1. MgPtO4H2 in Pm: HSE06+D3 calculated Eg 3.69 eV
2. dimolybdenum trioxide (Mo2O3) in R-3c: r2SCAN+U+rVV10 density ρ 6.68 g/cc
3. V4Pd3CaO12 in Im-3: DFT (r2SCAN) ΔHf -2.05 eV atom⁻¹
4. BaPN2I in C2221: r2SCAN+rVV10 cell volume per atom 20.5 Å³/atom
5. Be2V2CN2 in R-3m: r2SCAN+rVV10 net magnetization 0.00 μ_B/atom
6. rhombohedral lanthanum iron oxide in R-3c: r2SCAN linear response, Monte Carlo AFM transition temperature T_N from linear-response Jij 688 K; vs experiment: LaFeO3 (Pnma): Néel temperature = 750 K (approximate)
7. antimony selenide iodide (SbSeI) in Pnma, gap: HSE06, wavelength: 589, thickness: 500: HSE06, changed by as much as spin-orbit coupling changes PBE's calculated Eg^SOC 1.57 eV; vs experiment: band gap = 1.66 eV
8. Li6PN in R-3m: r2SCAN+rVV10 ΔHf -0.51 eV atom⁻¹
9. CoFeCrGe in I-4m2: DFT (r2SCAN) highest magnetic moment on any atom 2.34 Bohr magnetons, spin polarization ratio at the Fermi energy (absolute value) 0.0 %, energy of the lowest non-ferromagnetic order relative to the ferromagnetic state -26 meV per magnetic atom
10. AlGaZn3Se6 in R3: r2SCANh net magnetization 0.00 μ_B/atom
11. FeMnLiO4 in Pmn21: r2SCAN+U calculated Eg 1.68 eV
12. Sc2Ir5B3 in P4/mbm: DFT-PBE cell volume per atom 13.3 Å³/atom
13. ZrLi2TeO6 in R3: evGW0 calculated Eg 5.91 eV; vs experiment: band gap = 4.06 eV
14. VTi2FeO7 in Cc: r2SCAN+U highest magnetic moment on any atom 3.38 Bohr magnetons, net magnetization 0.00 T, energy of the lowest non-ferromagnetic order relative to the ferromagnetic state -10 meV per magnetic atom
15. NbPa3Sb5 in P63/mcm: r2SCAN+rVV10 net magnetization 0.37 μ_B/atom
16. WNa4O5 in I4/m, non-spin-polarized: DFT (r2SCAN) density ρ 4.85 g/cc, E_coh per atom 4.73 eV atom⁻¹
17. NO6Cl in C2/c: r2SCAN+D4 density ρ 2.34 g/cc, energy relative to competing phases 125 meV atom⁻¹; vs experiment: density = 2.22 g/cm³ (solid)
18. trisilver phosphate (Ag3PO4) in R3m: DFT (r2SCAN) calculated min. direct gap 1.59 eV
19. NaNiIO6 in P312: hybrid DFT (HSE06) calculated Eg 3.19 eV
20. CsGaCl4 in P21/m: hybrid DFT (HSE06) calculated Eg 5.76 eV
21. AgK2Cl3 in P63/mmc: r2SCAN+rVV10 density ρ 2.79 g/cc, energy relative to competing phases 92 meV atom⁻¹, E_coh per atom 3.15 eV atom⁻¹
22. FeCuRbF7 in Pc: r2SCAN+U highest magnetic moment on any atom 4.02 Bohr magnetons, net magnetization 0.00 T, energy of the lowest non-ferromagnetic order relative to the ferromagnetic state -131 meV per magnetic atom
23. NaCoSi2O6 in Pbca: DFT (r2SCAN) cell volume per atom 9.9 Å³/atom
24. Fe2RbCl6 in P-6m2: r2SCAN+U net magnetization 0.00 μ_B/atom
25. lithium ozonide (LiO3) in P42nm: DFT (r2SCAN) density ρ 2.03 g/cc, energy relative to competing phases 180 meV atom⁻¹, E_coh per atom 3.12 eV atom⁻¹
26. SrSiO3 in P21/c: DFT (r2SCAN) cell volume per atom 14.7 Å³/atom; vs experiment: SrSiO3 (C2/c): volume = 14.87 Å³/atom (293 K, diffraction)
27. Na3As in P63/mmc: DFT (r2SCAN) cell volume per atom 24.7 Å³/atom; vs experiment: volume = 25.17 Å³/atom (diffraction)
28. Hf5Lu in P-62m: DFT (r2SCAN) net magnetization 0.00 μ_B/atom
29. Gd3ZrAs4 in Pm-3m: DFT (r2SCAN) density ρ 7.48 g/cc, energy relative to competing phases 46 meV atom⁻¹, E_coh per atom 5.25 eV atom⁻¹, electronic density of states at the Fermi level N(EF) 0.23 per eV per atom
30. Al2Be15Sc2 in R-3m: DFT-PBE net magnetization 0.00 μ_B/atom
31. KNiCl3 in Pm-3m: r2SCAN+U+rVV10 highest magnetic moment on any atom 1.63 Bohr magnetons, net magnetization 0.00 T, energy of the lowest non-ferromagnetic order relative to the ferromagnetic state -149 meV per magnetic atom
32. wurtzite CuI in P63mc: hybrid DFT (HSE06) calculated min. direct gap 2.76 eV; vs experiment: CuI (F-43m): band gap = 3.12 eV